[DFT (r2SCAN)] K2NbVO6 (Amm2): mean atomic volume = 13 A^3/atom
[r2SCAN+rVV10] PdSrSb (P6_3/mmc, No. 194): mean atomic volume = 27 A^3/atom
[DFT (r2SCAN)] YAl2C2 (P-3m1): mean atomic volume = 13 A^3/atom
[DFT (PBEsol)] CuLiP (P4/nmm, No. 129): mean atomic volume = 14 A^3/atom
[DFT (PBE)] RhNi2Sb (P4/mmm, No. 123): mean atomic volume = 14 A^3/atom
[DFT (r2SCAN)] Na3Pd4P (P4/mmm): mean atomic volume = 23 A^3/atom
[DFT (r2SCAN)] Pd2RaAs (P4/nmm, No. 129): mean atomic volume = 25 A^3/atom
[hybrid DFT (HSE06)] NaLaO3H2 (Fmmm, No. 69): mean atomic volume = 13 A^3/atom
[r2SCAN+rVV10] Al2SrTe4 (I422, No. 97): mean atomic volume = 33 A^3/atom
[DFT (r2SCAN)] MgTaN2 (P63/mmc): mean atomic volume = 10 A^3/atom
[DFT (PBEsol)] CuScH (P4/nmm, No. 129): mean atomic volume = 12 A^3/atom
[DFT (r2SCAN)] Ag2TcSc2 (I4/mmm, No. 139): mean atomic volume = 18 A^3/atom
[DFT (r2SCAN)] copper disulfide (Pa-3, No. 205): mean atomic volume = 16 A^3/atom [experiment: volume = 16.17 Å³/atom (diffraction)]
[DFT (r2SCAN)] AlCaSi (I4_1md, No. 109): mean atomic volume = 22 A^3/atom
[r2SCAN+rVV10] CdLi2GeTe4 (I-42m, No. 121): mean atomic volume = 31 A^3/atom
[DFT (r2SCAN)] Pb3MgLi2 (P-3m1, No. 164): mean atomic volume = 24 A^3/atom